CuS (space group Pm-3m) by GGA-PBE => volume 14.3 A^3/atom; vs measured: CuS (P63/mmc): volume 16.82 Å³/atom (55 K, diffraction)
MoAlO3 (space group R-3) by r2SCAN+U => volume 10.2 A^3/atom
CdPd2Ti (space group Fm-3m) by r²SCAN => volume 16.1 A^3/atom
Bi3AgTe2S3 (space group P3m1) by GGA-PBE => volume 28.7 A^3/atom
CrLaSe3 (space group Pnma) by r2SCAN+rVV10 => volume 22.4 A^3/atom
IrZrSi (space group P-62m) by r²SCAN => volume 16.0 A^3/atom
EuLiP (space group P6_3/mmc) by GGA-PBE => volume 20.4 A^3/atom
FeTiBaAs2 (space group Cmme) by r²SCAN => volume 22.6 A^3/atom
CrNiRbF6 (space group F-43m) by r²SCAN => volume 13.7 A^3/atom
NaBiS2O8 (space group C2/m) by r²SCAN => volume 14.3 A^3/atom
perovskite HfSrS3 (space group Pnma) by r²SCAN => volume 23.3 A^3/atom
GaFe3HfLu (space group P-3m1) by r²SCAN => volume 15.4 A^3/atom
AlLi3O3 (space group P-31m) by r²SCAN => volume 8.2 A^3/atom
Pt2MoW (space group Pmm2) by r²SCAN => volume 15.2 A^3/atom
AuInS2 (space group P63/mmc) by r²SCAN => volume 23.8 A^3/atom
ThZn2Se4 (space group Cccm) by r2SCAN+rVV10 => volume 23.7 A^3/atom